tetragonal Cr5 V3 [P4/mmm, No. 123] | r2SCAN+rVV10 | volume 11.8 Å³ per atom
cubic Fe3 Ir1 [Fm$\bar{3}$m, No. 225] | MACE-MPA-0 (machine-learned potential) | volume 12.9 Å³ per atom
Rb4HfTe4 [I-42m] | DFT (PBEsol) | volume 44.4 Å³ per atom
monoclinic Cu3 Sb1 Sn1 [P2$_{1}$/m, No. 11] | HSE06 hybrid DFT | volume 17.3 Å³ per atom
orthorhombic Na2 P1 Rb1 [Pmmn, No. 59] | HSE06 hybrid DFT | volume 30.0 Å³ per atom
monoclinic As8 Hf3 Ti1 W4 [Cm, No. 8] | DFT (PBEsol) | volume 17.3 Å³ per atom
hexagonal Fe1 H3 Na1 [P6$_{3}$/mmc, No. 194] | PET-OMat-S (machine-learned potential) | volume 10.3 Å³ per atom
orthorhombic Cl3 F1 K2 V1 [Immm, No. 71] | PET-OMat-S+D3(BJ) (machine-learned potential) (remark: not the ground state) | volume 23.7 Å³ per atom
orthorhombic As1 P1 Sb2 Sr6 [Pmm2, No. 25] | PBEsol+D3 | volume 33.1 Å³ per atom
tetragonal Ag1 Cu1 [P4/mmm, No. 123] | SevenNet-l3i5 (machine-learned potential) | volume 15.0 Å³ per atom
Nb2AlCo5 [C222] | r2SCAN meta-GGA | volume 12.7 Å³ per atom
monoclinic UB$_{2}$O$_{6}$ (uranyl metaborate) [C2/c, No. 15] | r2SCAN+D4 | volume 12.6 Å³ per atom [experiment: volume 12.85 Å³/atom (diffraction)]